Simulation summary

| Compound | Symmetry | System | Method | Remark | Result | experiment |
|---|---|---|---|---|---|---|
| rock-salt AgBr | Fm-3m | Hg substituting for Ag, 1 in 16 | PET-OMat-S (machine-learned potential) | - | ΔE_sub 0.47 eV | - |
| GeO₆Si₂ | C2, monoclinic | neutral Cuᵢ, 54-atom cell, from the pure elements | PBE | doubtful | ΔEf 4.05 eV | - |
| ordered W₀.₅Mo₀.₅O₃ | Pmn2₁, orthorhombic | - | HSE06@PBE | - | calculated band gap Eg 3.00 eV | - |
| NaSrAs | P-62m | (10-10) surface, 13.5 Å film | PBE0@PBE | - | conduction band minimum below the vacuum level 1.87 eV | - |
| ordered ZrSSe₀.₅Te₀.₅ | Pm, monoclinic | 2D sheet, 3 layers | PBE+D3(BJ) | doubtful | mean density of states in a window of roughly ±0.2 eV centred on EF 0.127 states/eV per atom | - |
| CoNiCdGe | P4mm | (110) surface, 6.0 Å film | PBEsol | - | surface energy σ 1.31 J m⁻² | - |
| ZrN (zirconium mononitride) | I4/mmm, tetragonal | neutral v_N, under -0.75% of biaxial strain in the (001) plane, 32-atom cell, Zr-rich | PBE | - | ΔEf -0.37 eV | - |
| F₂NbS | P4/mmm, tetragonal | neutral v_Nb, 32-atom cell | PBE | - | mean radial displacement of the defect's first coordination shell (positive outward) 0.213 Å; largest displacement of a host atom 2.335 Å | - |
| (100) NbP₂Ti surface | Imm2, orthorhombic | 5.0 Å film | PBE | - | calculated band gap Eg 0.00 eV | - |
| sinoite (disilicon dinitride oxide) | - | (010) surface, 5.5 Å film | PBEsol | - | conduction band minimum below the vacuum level 3.84 eV | - |
| NiSi₂Ti | Pmn2₁, orthorhombic | - | rSCAN | - | mean density of states in a window of roughly ±0.4 eV centred on EF 0.363 states/eV per atom | - |
| BiSbSeTe₂ | R3m, rhombohedral | - | LDA | doubtful: it includes the strain energy of another functional's geometry | ΔHf -0.23 eV atom⁻¹ | - |
| AuNiPdSn | P3m1, trigonal | - | SevenNet-0 (machine-learned potential) | - | V/N 18.8 Å³ per atom | - |
| AuCa₃ | Pnma, orthorhombic | - | r²SCAN | - | mean density of states in a window of roughly ±0.4 eV centred on EF 0.810 states/eV per atom | - |
| (110) anatase titania surface | I4₁/amd, tetragonal | 4.0 Å film | PBE | - | mean nearest-neighbor separation 1.836 Å; vertical distance between the film's topmost and bottommost nuclei 2.822 Å; smallest interatomic separation 1.795 Å | - |
| NbRbSe₃ | Pm, monoclinic | neutral v_Rb, 30-atom cell | AM05 | - | calculated electronic gap between occupied and empty levels 0.000 eV | - |
| wurtzite AlP | P63mc | (10-10) surface, 16.7 Å film | PBE+D3(BJ) | doubtful: it includes the strain energy of another functional's geometry | surface energy σ 1.04 J m⁻² | - |
| (110) chalcopyrite copper indium ditelluride surface | - | 6.7 Å film | r²SCAN | - | calculated minimum direct energy gap 1.067 eV | bulk CuInTe2 (I-42d): band gap 0.95 eV |
| (100) ordered Cs₀.₅Rb₀.₅O surface | Imm2, orthorhombic | 10.5 Å film | PBEsol | - | mean nearest-neighbor separation 2.145 Å; vertical distance between the film's topmost and bottommost nuclei 8.566 Å; smallest interatomic separation 1.497 Å | - |
| Na2MoO4 | Fd-3m | neutral Mo vacancy, 28-atom cell | r²SCAN | - | total spin moment ms of the cell 6 μB; highest spin magnetic moment among all atomic sites 1.372 μB | - |
| (112̄0) magnesium metagermanate ilmenite surface | - | 7.4 Å film | PBEsol | - | calculated band gap Eg 2.63 eV | bulk MgGeO3 (Pbca): optical gap 5.68 eV (polycrystal, 295 K, diffuse reflectance) |
| Fe₂NiPt | Pmmm, orthorhombic | - | PBEsol | - | mean density of states in a window of roughly ±0.2 eV centred on EF 0.631 states/eV per atom; mean Fermi velocity ⟨vF⟩ 4.088 10⁵ m/s; spin polarisation near the Fermi level -41.41 %; polycrystalline shear modulus in the Voigt-Reuss-Hill approximation 100.4 GPa; Hill Young's modulus EH 262.1 GPa; highest spin magnetic moment among all atomic sites 2.688 μB | - |
| (110) Ga₂InP₃ surface | Cmc2₁, orthorhombic | 11.7 Å film | HSE06@PBE | - | calculated minimum direct energy gap 2.301 eV | - |
| CuPt-ordered InSb₀.₅As₀.₅ | - | - | PBEsol | - | length of lattice vector a 4.460 Å; c 21.89 Å; crystallographic density Dx 5.633 g/cm³; mean nearest-neighbor separation 2.686 Å; mean separation ⟨d⟩ between antimony and its 4 closest neighbors 2.787 Å | - |